{"formula": "InGaSe2", "case": "isolated sheet, +3.2% uniaxial strain along a shortest lattice vector, other dimensions held", "xc": "PBEsol", "ΔE vs. the undeformed cell [meV atom⁻¹]": 5.940, "σ2D (uniaxial, tensile positive) [N/m]": 1.841}
{"formula": "cubic MnSe2", "sg": "Pa-3, no. 205", "case": "spins alternating (001) planes", "xc": "PBE", "calculated bandgap [eV]": 0.0}
{"formula": "hexagonal Ga2AlN3", "sg": "P63mc, no. 186", "case": "+2.25% shear strain between [0001] and [11-20]", "xc": "PBE0@PBE", "calculated bandgap [eV]": 4.5, "experiment": "Ga2AlN3 (alloy, P63mc): band gap = 4.09 eV (film, photoluminescence peak)"}
{"formula": "orthorhombic Mg2HfPbO6", "sg": "Amm2, no. 38", "xc": "LDA", "volume [Å3/atom]": 14}
{"formula": "monoclinic La4AgAuCu2Se8", "sg": "P2, no. 3", "xc": "PBEsol", "volume [Å3/atom]": 23}
{"formula": "MoWS4", "case": "isolated sheet", "xc": "LDA", "conduction band minimum below the vacuum level [eV]": 4.4}
{"formula": "tetragonal Sr2PbTi3O9", "sg": "P4/mmm, no. 123", "xc": "PBE", "calculated bandgap [eV]": 1.8}
{"formula": "trigonal RhCo", "sg": "P3m1, no. 156", "xc": "PBE", "remark": "not the ground state", "volume [Å3/atom]": 13}
{"formula": "orthorhombic ZnHgSeTe", "sg": "Pmm2, no. 25", "case": "+4.5% biaxial strain in the (001) plane", "xc": "LDA", "volume [Å3/atom]": 28}
{"formula": "ilmenite-type ZnSnO3", "sg": "R-3", "xc": "PBE", "ρ_calc [g/cm^3]": 6.458, "average nearest-neighbor distance ⟨dNN⟩ [angstrom]": 2.058, "cell parameter a [angstrom]": 5.378, "unit cell dimension c [angstrom]": 14.29, "shortest distance between tin and a neighbouring atom [angstrom]": 2.071, "experiment": "a = 5.284, c = 14.091 Å (powder, X-ray diffraction)"}
{"formula": "orthorhombic ZrVN2", "sg": "Pmmm, no. 47", "case": "+3.38% shear strain between [001] and [010]", "xc": "PBE", "density of states within about 0.4 eV of the Fermi energy [states/eV per atom]": 0.372, "maximum site-projected spin moment [Bohr magnetons]": 1.760, "ΔE vs. the undeformed cell [meV atom⁻¹]": 4.947, "σ_shear [GPa]": 4.302}
{"formula": "rhombohedral ScGaAl2O6", "sg": "R3, no. 146", "case": "+1.5% biaxial strain in the (0001) plane", "xc": "PBEsol", "ΔE vs. the undeformed cell [meV atom⁻¹]": 5.870, "average in-plane stress (σxx + σyy)/2 (tensile > 0) [GPa]": 6.430}